DFT results

When wurtzite ZnTe [P63mc, hexagonal] is calculated with PBE, the heat of formation is -0.46 eV per atom. When ZnTe (F-43m) is measured, the formation enthalpy is -0.6177 eV/atom (experimental value from handbooks).
When Ni4AgAuSn2 [P4/mmm, tetragonal] (ε_biax = +1.5% in the (001) plane) is calculated with MACE-MPA-0 (machine-learned potential), the V/N is 14.8 Å³ per atom.